{"compound": "tetragonal ordered InP0.5Sb0.5", "space_group": "P-4m2, tetragonal", "system": "+1.2% shear strain between [100] and [001]", "method": "LDA", "remark": "without LO-TO splitting", "maximum zone-center phonon frequency (no LO-TO splitting) [cm^-1]": 287}
{"compound": "VNbC2", "space_group": "P-6m2", "system": "-2% biaxial strain in the (0001) plane", "method": "PBEsol", "remark": "without LO-TO splitting", "maximum zone-center phonon frequency (no LO-TO splitting) [cm^-1]": 687}
{"compound": "InTe", "space_group": "I4/mcm", "method": "PBE", "remark": "without LO-TO splitting", "maximum zone-center phonon frequency (no LO-TO splitting) [cm^-1]": 176}
{"compound": "trigonal Sn4PbGe3", "space_group": "P3m1, trigonal", "method": "SevenNet-l3i5 (machine-learned potential)", "remark": "without LO-TO splitting", "maximum zone-center phonon frequency (no LO-TO splitting) [cm^-1]": 205}
{"compound": "orthorhombic Nb2S5", "space_group": "Pmmn, orthorhombic", "method": "PBEsol", "remark": "without LO-TO splitting", "maximum zone-center phonon frequency (no LO-TO splitting) [cm^-1]": 542}
{"compound": "cubic SiTi", "space_group": "Fm-3m, cubic", "method": "r2SCAN", "remark": "without LO-TO splitting", "maximum zone-center phonon frequency (no LO-TO splitting) [cm^-1]": 399}
{"compound": "tetragonal BaPbGe2O6", "space_group": "P4/mmm, tetragonal", "method": "SevenNet-0 (machine-learned potential)", "remark": "without LO-TO splitting", "maximum zone-center phonon frequency (no LO-TO splitting) [cm^-1]": 591}
{"compound": "1T-TaS2", "system": "at 4 GPa", "method": "PBE+D3(BJ)", "remark": "without LO-TO splitting", "maximum zone-center phonon frequency (no LO-TO splitting) [cm^-1]": 394, "measured": "TaS2 (2H, P63/mmc) at ambient pressure: highest zone-centre phonon 404 cm⁻¹ (single crystal, 300 K, Raman spectroscopy)"}
{"compound": "Al2B2N3Sb", "space_group": "P3m1", "method": "PET-OMat-S (machine-learned potential)", "remark": "without LO-TO splitting", "maximum zone-center phonon frequency (no LO-TO splitting) [cm^-1]": 963}
{"compound": "half-Heusler TiCoSb", "method": "PBEsol", "remark": "without LO-TO splitting", "maximum zone-center phonon frequency (no LO-TO splitting) [cm^-1]": 264, "measured": "highest zone-centre phonon 264 cm⁻¹ (half-Heusler, 300 K, Raman spectroscopy)"}
{"compound": "orthorhombic LiInS2", "space_group": "Pna21, orthorhombic", "system": "+1.5% shear strain between [100] and [010]", "method": "PBE", "remark": "without LO-TO splitting", "maximum zone-center phonon frequency (no LO-TO splitting) [cm^-1]": 361, "measured": "LiInS2 (Pna21): highest zone-centre phonon 400 cm⁻¹ (at room temperature, by infrared reflectivity, on a single crystal)"}
{"compound": "hexagonal AlCu", "space_group": "P-6m2, hexagonal", "system": "+2.4% biaxial strain in the (0001) plane", "method": "r2SCAN", "remark": "without LO-TO splitting", "maximum zone-center phonon frequency (no LO-TO splitting) [cm^-1]": 311}